Calculated properties

HSE12s predicts that the (010) surface of CdSnHg2Se4 in Pmn21 (15.0 Å film) has a calculated VBM–CBM gap of 1.49 eV.

PBEsol+DMFT predicts that a Cu atom occupying a Ge lattice site in GeS2 in I-42d, tetragonal (1 in 10) has a largest lasting magnetic moment of any d shell in the paramagnetic regime of 0.013 μ_B and a largest unscreened (instantaneous) d-shell local moment of 0.394 μ_B.

GGA-PBEsol predicts that a (110) film of MgZrZn2 (about 12 Å thick, with Li for the outermost Mg) has a density of states N(E) averaged over approximately E_F ± 0.2 eV of 0.619 states/eV per atom.

MACE-MPA-0 (machine-learned potential) gives Ti3Co4Ge4 in Immm, orthorhombic a volume of 13.8 Å³/atom.

evGW@r²SCAN predicts that Al substituting for Ga (4-fold site) in MgZnGa4O8 in R3m (1 in 16) has a calculated widest gap in the density of states around E_F of 5.262 eV and a calculated HOMO-LUMO energy gap ΔE_HL of 5.262 eV. As measured, undoped MgZnGa4O8 (alloy, Fd-3m) has a band gap of 4.75 eV (optical absorption).

HSE predicts that Fr2PdF4 in P4/mmm, tetragonal has a calculated widest gap in the density of states around E_F of 4.216 eV and a calculated HOMO-LUMO energy gap ΔE_HL of 4.216 eV.

MACE-MPA-0 (machine-learned potential) predicts that Co4Zn in I4/m, tetragonal has a lowest zone-center optical phonon frequency (negative if imaginary) of 141.6 cm⁻¹.

HSE predicts that a neutral Zn vacancy in Pt5Pd2Zn in C2/m (32-atom cell, from the pure elements) (remark: doubtful: it includes the strain energy of another functional's geometry) has a ΔE_f of 2.62 eV.

HSE predicts that Co3Si(101) in I4/mcm, tetragonal (8.0 Å film) has a density of states N(E) averaged over approximately E_F ± 0.2 eV of 0.186 states/eV per atom, a spin polarisation of the electronic states near the Fermi level of 71.94 % and a max. atomic spin moment m_s of 2.134 μ_B.

r²SCAN gives an O atom occupying a N lattice site (site 7 of 7) in Ga3AlB3N7 in R3m, rhombohedral (3.57% O) an a-axis lattice constant of 2.918 Å, a c of 50.56 Å, a ⟨d_NN⟩ at the dopant site of 1.708 Å and a change in average atomic volume of -0.157 %.

HSE predicts that a neutral Ga vacancy in GaAl2Sb3 in P2 (24-atom cell) has a calculated widest gap in the density of states around E_F of 0.764 eV and a calculated HOMO-LUMO energy gap ΔE_HL of 0.000 eV.

r²SCAN gives the neutral H interstitial in Zr2TiN in Immm, orthorhombic (36-atom cell) a density of states N(E) averaged over approximately E_F ± 0.4 eV of 0.660 states/eV per atom.

SevenNet-l3i5 (machine-learned potential) gives a neutral Mn-on-Sb antisite in Hf5MnSb2 in C2/c (32-atom cell, from the pure elements) a ΔE_f of 1.26 eV.

PET-OMat-S (machine-learned potential) gives a Cl atom occupying a Te lattice site (next to 2 Hg and 2 Zn) in Hg2Zn2SeTe3 in P-4m2, tetragonal (1 in 12) a substitution energy of -0.72 eV.

HSE predicts that a W atom occupying a vanadium lattice site in MgVO3 in Cmcm, orthorhombic (1 in 8) has a calculated widest gap in the density of states around E_F of 2.300 eV, a calculated HOMO-LUMO energy gap ΔE_HL of 1.509 eV, a total magnetization of the cell of 7 μ_B and a max. atomic spin moment m_s of 0.792 μ_B.

HSE gives In2GaPSb2(11-20) in P3m1, trigonal (4.4 Å film) a VBM depth below vacuum of 5.38 eV.

r²SCAN+rVV10+SOC gives a neutral P monovacancy (next to 2 Ga and 2 In) in In2Ga3P4As in Cm, monoclinic (30-atom cell, from the pure elements) (remark: doubtful: it includes the strain energy of another functional's geometry) a ΔE_f of 3.31 eV.

HSE gives B substituting for C in Sc3InC in R-3m (1 in 7) a substitution energy of 1.75 eV.

r²SCAN+D3(BJ) gives NbMoN2 in Pmma, orthorhombic a density of states N(E) averaged over approximately E_F ± 0.4 eV of 0.416 states/eV per atom.

r²SCAN predicts that an In atom occupying a Pd lattice site (site 1 of 5) in CrPd14Ag in P4/mmm, tetragonal (1 in 28) (remark: doubtful) has a total magnetization of the cell of 3.12 μ_B.

MACE-MPA-0 (machine-learned potential) predicts that Tl2HgSnTe4 in I-42m, tetragonal has a volume of 35.1 Å³/atom. When it is measured, the volume is 31.54 Å³/atom (175 K, diffraction).

HSE gives a Hf atom occupying a Ta lattice site in Ta2WMo2Si3 in C2/c, monoclinic (1 in 8) a density of states N(E) averaged over approximately E_F ± 0.4 eV of 0.365 states/eV per atom.

DFT-LDA predicts that a P atom occupying a S lattice site (site 2 of 4) in Bi5SbS4Te5 in P3m1, trigonal (8.33% P) has a calculated widest gap in the density of states around E_F of 0.201 eV and a calculated HOMO-LUMO energy gap ΔE_HL of 0.000 eV.

GGA-PBEsol predicts that MgAu2Al in I4/mmm (remark: doubtful: it relaxed to a cell whose proportions differ from the given one's by over 8%) has a density of states N(E) averaged over approximately E_F ± 0.4 eV of 0.268 states/eV per atom and a Mg3Al–Au3Al mixing energy (I4/mmm endmembers as reference) of -353.7 meV/atom.

PET-OMAD-S (machine-learned potential) predicts that Ba12Al2Zn in I4/m, tetragonal has an E_form of -0.05 eV/atom.

HSE predicts that In2TeS in Pmn21 has a calculated widest gap in the density of states around E_F of 1.163 eV and a calculated HOMO-LUMO energy gap ΔE_HL of 1.163 eV.

GGA-PBEsol gives a neutral Ti monovacancy in Ba3Ti2S7 in I4/mmm, tetragonal (24-atom cell, from the pure elements) (remark: doubtful: the cell's symmetry or starting geometry may have kept it from a lower structure) a ΔE_f of 7.35 eV.

r²SCAN predicts that Sc6Si2C(111) in Fm-3m, cubic (20.0 Å film) has a workfunction of 3.70 eV.

HSE gives MgGeN2 in I-42d a calculated widest gap in the density of states around E_F of 3.960 eV and a calculated HOMO-LUMO energy gap ΔE_HL of 3.960 eV. Experiment gives MgGeN2 (Pna21) a band gap of 4.28 eV (film, optical transmittance).

r²SCAN predicts that ZnO(001) in Pnma, orthorhombic (5.2 Å film) has a CBM depth below vacuum of 3.55 eV. Experiment gives ZnO (hexagonal, P63mc) an electron affinity of 4.57 eV.

PET-OMAD-S (machine-learned potential) predicts that AuCuSn2 in P-3m1, trigonal has an elastic tensor component C44 of 34.77 GPa, a Poisson's ratio (Hill) of 0.348, a speed of sound (longitudinal, polycrystalline) of 3.454 km/s, a v_t (polycrystal) of 1.669 km/s and a Debye temperature from elastic constants of 204.6 K.

r²SCAN gives Zr3IrGa5 in P-62m a volume of 17.3 Å³/atom.